Calculations on ScTiN2 (scandium titanium nitride) [P4/mmm, No. 123] with r²SCAN yield a DOS within ~0.4 eV of EF of 0.273 states/eV per atom. Calculations on a Ru substitutional on Mo in MoNb2CN2 [P-6m2, No. 187] (substituted fraction x = 1/4) with r²SCAN yield a DOS within ~0.4 eV of EF of 0.367 states/eV per atom. With r2SCAN+D3(BJ), we obtain for zinc-blende InP [F-43m] a volume of 25.4 Å³ per atom. In the lab, it shows a volume of 25.03 Å³/atom (diffraction). Calculations on the (10-10) facet of ordered Sn0.5Ge0.5 [P6_3mc, No. 186] (11.1 Å film with H-terminated surfaces) with GGA-PBE yield an electron affinity χ of 3.75 eV. Calculations on an atomically thin sheet of Bi2Te2Se [R3m, No. 160] (thickness of 2 layers) with PBE+D3(BJ) (remark: doubtful) yield an electron affinity χ of 5.06 eV. Calculations on the (100) facet of HfO2 (hafnium oxide) [Pca2_1, No. 29] (d_slab = 10.4 Å) with PW91 yield an ionization energy of 7.20 eV. Calculations on NaCl-type SnAs with r²SCAN yield a K0 of 72 GPa. With GGA-PBEsol, we obtain for the (11-20) facet of ordered Cd0.5Zn0.5Se [P3m1, No. 156] (d_slab = 8.3 Å) an electron affinity χ of 4.08 eV. With HSE, we obtain for a neutral Zn monovacancy (site 1 of 2) in ordered Mg0.5Zn0.5O [P3m1, No. 156] (32 atoms per supercell) a theoretical largest energy gap near the Fermi level of 2.460 eV, a theoretical highest occupied to lowest unoccupied eigenvalue gap of 0.507 eV, a net spin magnetisation per cell of 2 μ_B and a maximum atom-resolved spin moment of 0.475 μ_B. Experimentally, Mg0.5Zn0.5O (alloy) has a band gap of 4.5 eV (film). Calculations on B3 AlP with GGA-PBEsol yield a theoretical bandgap of 1.45 eV. Experiment gives it a band gap of 2.41 eV (zincblende, 298 K, indirect). With GGA-PBEsol, we obtain for Zr2TiN3 (zirconium titanium nitride) [Immm, No. 71] a formation energy from the elements of -1.90 eV per atom. With DFT-LDA, we obtain for the (0001) surface of beta-Ge3N4 [P63/m] (7.7 Å film) an ionization energy of 6.07 eV. Calculations on the (100) surface of HfNF [Pmn21] (5.0 Å film) with optB88-vdW yield a theoretical bandgap of 2.21 eV. With GGA-PBEsol, we obtain for ordered Mg0.2Zn0.8Se [Cm, No. 8] a harmonic average of the effective mass of holes over crystal directions of 0.273 m0. With r²SCAN, we obtain for a thin film exposing the (0001) face of Pb3Sn intermetallic (roughly 11 Å in thickness, outermost Pb sites occupied by Cu) a work function Φ of 4.55 eV. With PET-OMat-S (machine-learned potential), we obtain for MgZnSnGeN4 [P1] a formation energy from the elements of -0.31 eV per atom. Calculations on an atomically thin sheet of NbSe2 (niobium selenide) [P6_3/mmc, No. 194] (layer number N = 1) with PBE+D3(BJ) yield a cleavage energy Ecl of 0.73 J m⁻². Calculations on α-cristobalite GeO2 [P41212] with GGA-PBEsol yield a density of 3.898 g/cm³, an average distance from each atom to its closest neighbor of 1.753 Å, a cell parameter a of 4.981 Å, a cell parameter along the c axis of 7.185 Å and an average distance d_avg from Ge to the 4 nearest atoms of 1.754 Å. In the lab, GeO2 (P41212) shows a = 4.99, c = 7.06 Å (α-cristobalite type). In the lab, GeO2 (tetragonal, P42/mnm) shows a density of 6.28 g/cm³ (single crystal). With HSE, we obtain for a P substitutional on C (site 2 of 4) in 8H-SiC [P6_3mc, No. 186] (3.12% P doping) a theoretical largest energy gap near the Fermi level of 1.699 eV and a theoretical highest occupied to lowest unoccupied eigenvalue gap of 0.000 eV. Measurements on undoped SiC (8H, P63mc) find a band gap of 2.86 eV (indirect, exciton gap). Calculations on Ba substituting for Sr in SrPd2As2 [I4/mmm] (1 in 5) with r²SCAN yield a substitution energy E_sub of 0.11 eV. With PET-OMat-S+D3(BJ) (machine-learned potential), we obtain for InAlSe3 (indium aluminum selenide) [R3c, No. 161] a K0 of 69 GPa. Calculations on a Sb substitutional on Hf in HfMg2SiO6 [R3, No. 146] (substituted fraction x = 1/4) with GGA-PBEsol yield a net spin magnetisation per cell of 1 μ_B and a maximum atom-resolved spin moment of 0.243 μ_B. With GGA-PBEsol, we obtain for ZrTiSi4 [Amm2] a formation energy from the elements of -0.70 eV per atom. Calculations on the (010) facet of ordered PtGe0.5Si0.5 [Pmc2_1, No. 26] (d_slab = 12.0 Å) with GGA-PBEsol yield an average distance from each atom to its closest neighbor of 2.413 Å, a vertical distance between the film's topmost and bottommost nuclei of 10.61 Å and a min. internuclear distance of 2.338 Å. Calculations on InGa2Sb3 (indium gallium antimonide) [I-4m2, No. 119] with r²SCAN yield a volume of 30.9 Å³ per atom. With r²SCAN, we obtain for a Ge substitutional on In (site 2 of 2) in ordered In0.5Ga0.25Al0.25As [R3m, No. 160] (12.5% Ge doping) a cell parameter a of 4.162 Å, a cell parameter along the c axis of 40.74 Å, an avg. dopant–NN distance (4 neighbors) of 2.508 Å and a per-atom volume change ΔV/V0 of -0.434 %. Calculations on the (110) facet of rock-salt PbSe (d_slab = 6.6 Å) with GGA-PBE yield a work function Φ of 4.40 eV. With GGA-PBE, we obtain for the (010) facet of TaTiO4 (tantalum titanium oxide) [Cmmm, No. 65] (d_slab = 3.4 Å) an electron affinity χ of 5.26 eV. Calculations on ordered BiSbSe0.5Te2.5 [C2/m, No. 12] with DFT-LDA (remark: doubtful: it includes the strain energy of another functional's geometry) yield a formation energy from the elements of -0.17 eV per atom. With DFT-LDA, we obtain for the (100) facet of tetragonal rutile VO2 (d_slab = 6.8 Å) a DOS within ~0.2 eV of EF of 0.849 states/eV per atom. Calculations on a Br substitutional on Te (next to 3 Bi) in GeBi2Te4 [R3m, No. 160] (substituted fraction x = 1/16) with rVV10 yield a theoretical highest occupied to lowest unoccupied eigenvalue gap of 0.000 eV. With SevenNet-l3i5 (machine-learned potential), we obtain for YCoNi3B [C222] a modulus of rigidity (Hill average) of 61.10 GPa, an E_VRH of 162.5 GPa, a frequency of the highest optical mode at Γ in the computed cell of 611.0 1/cm, an enthalpy of mixing ΔH_mix from the P6/mmm end members YNi4B and YCo4B of 16.25 meV per atom, a ν_VRH of 0.330 and a longitudinal sound speed in the polycrystalline material of 5.676 km s⁻¹.